DFT results

TaNbN2 (space group P3m1) (2.5 GPa) was studied in GGA-PBEsol, where its electronic DOS in a window of about ±0.4 eV centered on the Fermi energy equals 0.303 states/eV per atom.

Within GGA-PBEsol, NaCrO2 (space group C2/m) (biaxially strained by -3% in the (001) plane) is found to have a net magnetization of 0.00 Bohr magnetons per atom.

Within GGA-PBE, Co4B3 (space group C2/c) (+1% uniaxial strain along [001]) is found to have a maximum first-shell bond length around cobalt of 2.233 Å and an average transverse strain of -0.291 %.

Within HSE, In3AlSb2As2 (space group C2) is found to have a computed smallest valence-to-conduction band gap at the same k-point of 0.586 eV.

Within GGA-PBE, a 2D slab of Pt3CdSe4 (in the Pt3GeSe4 lattice) is found to have a computed E_gap of 0.44 eV.

Ge2Si3 (space group R3m) (biaxially strained by +3% in the (0001) plane) was studied in GGA-PBEsol, where its computed E_gap equals 0.17 eV.

WMoN2 (space group Pmm2) (-2% [100] uniaxial strain) was studied in r²SCAN, where its maximum first-shell bond length around nitrogen equals 2.241 Å and its average transverse strain equals 0.447 %.

Within PBE+D3(BJ), InGaO2 (space group P-6m2) is found to have a cell volume per atom of 15.2 Å^3/atom.

Within GGA-PBE, LaYTi2O6 (space group Pm) is found to have a first-shell ⟨d⟩ at the Ti site of 2.090 Å.

ZrAl2Sn (space group Pmm2) was studied in GGA-PBE, where its bulk modulus B0 equals 84 GPa.

ZrTi3Si2Ge2 (space group Pm) (biaxially strained by -0.5% in the (001) plane) was studied in r²SCAN, where its cell volume per atom equals 16.0 Å^3/atom.

LaYAl2O6 (space group P4/mmm) was studied in GGA-PBEsol, where its cell length a equals 5.275 Å, its c-axis lattice parameter equals 3.721 Å, its crystallographic density Dx equals 6.060 g cm⁻³ and its average nearest-neighbor distance ⟨dNN⟩ equals 2.015 Å.

Within GGA-PBE, a 2D slab of AsSbSeTe2 (biaxially strained in plane by +3%) is found to have an EA of 4.74 eV.

Within PW91, alpha-quartz SiO2 (biaxially strained by +1.6% in the (0001) plane) is found to have a computed E_gap of 6.11 eV. In experiments on unstrained SiO2 (quartz, P3121), the band gap is 9.0 eV (approximate).

Within GGA-PBEsol, HfTaC2 (space group C2/m) (chemically ordered, C2/m) (remark: doubtful: it includes the strain energy of another functional's geometry) is found to have a total energy with respect to the Cm-ordered phase of 3.598 meV atom⁻¹.

KScZr2O6 (space group Amm2) was studied in r²SCAN, where its E_form equals -3.35 eV/atom.

Within PBE+U, CoV2O5 (space group Cc) is found to have a net magnetization of 0.62 Bohr magnetons per atom.

Within GGA-PBE, hexagonal MnSb (non-spin-polarized) is found to have a cell length a of 4.110 Å, a c-axis lattice parameter of 4.815 Å, a crystallographic density Dx of 8.331 g cm⁻³ and an average nearest-neighbor distance ⟨dNN⟩ of 2.534 Å. In the lab, MnSb (P63/mmc) shows a = 4.157, c = 5.765 Å (diffraction) and a density of 6.9 g/cm³.

Within r²SCAN+rVV10, BAs (space group P63/mmc) (+4.5% uniaxial strain along [11-20]) is found to have a cell volume per atom of 19.0 Å^3/atom. Measurements on unstrained BAs (F-43m) find a volume of 13.63 Å³/atom (diffraction).

Mo (3 GPa) was studied in MS2, where its cell volume per atom equals 15.3 Å^3/atom. In the lab, Mo (Im-3m) at ambient pressure shows a volume of 15.57 Å³/atom (diffraction).

Sr2YFe4O8 (space group Cmmm) was studied in PBE+U, where its cell length a equals 4.025 Å, its lattice parameter b equals 27.04 Å and its c-axis lattice parameter equals 3.825 Å.

Within LDA, Bi2FeAlO6 (space group Pmm2) (+1% biaxial strain in the (001) plane) (remark: not the ground state; doubtful) is found to have a hole eff. mass (directional harmonic avg.) of 2.944 mₑ.

Ba2ZrTiO6 (space group P4/mmm) (+1.5% uniaxial strain along [110], other dimensions held) was studied in GGA-PBEsol, where its energy relative to the unstrained structure equals 2.734 meV atom⁻¹ and its uniaxial tensile stress (negative in compression) equals 4.407 GPa.

PbCd4Se5 (space group I4/mmm) (3 GPa) was studied in GGA-PBE (remark: doubtful), where its electronic DOS in a window of about ±0.2 eV centered on the Fermi energy equals 0.118 states/eV per atom.

Within GLLB-SC, AlGaO3 (space group R-3) (biaxially strained by +3% in the (0001) plane) (remark: doubtful) is found to have a hole eff. mass (directional harmonic avg.) of 1.044 mₑ.

Ti4CN3 (space group Pmmm) (+4.5% biaxial strain in the (001) plane, other dimensions held) was studied in GFN1-xTB (tight binding), where its energy relative to the unstrained structure equals 62.95 meV atom⁻¹ and its average in-plane stress (σxx + σyy)/2 (tensile > 0) equals 20.56 GPa.

MgCdGeSiO6 (space group R3) (-1.5% biaxial strain in the (0001) plane) was studied in PBE0@PBE, where its computed E_gap equals 5.83 eV.

Within GGA-PBEsol, VMo2NbO8 (space group Pmmm) (remark: doubtful) is found to have an electronic DOS in a window of about ±0.4 eV centered on the Fermi energy of 0.567 states/eV per atom.

Li2FeNiF6 (space group P-1) was studied in PBE+U, where its net magnetization equals 0.20 Bohr magnetons per atom.

Fe2CoNiB4 (space group Pm) (under +3.6% shear between [100] and [010]) was studied in GGA-PBEsol, where its net magnetization equals 0.14 Bohr magnetons per atom.

Al2PSb (space group R3m) was studied in GGA-PBEsol (remark: without LO-TO splitting), where its highest Γ-point phonon frequency equals 413 cm^-1.

A 2D slab of AgInI2 was studied in LAK, where its EA equals 3.19 eV.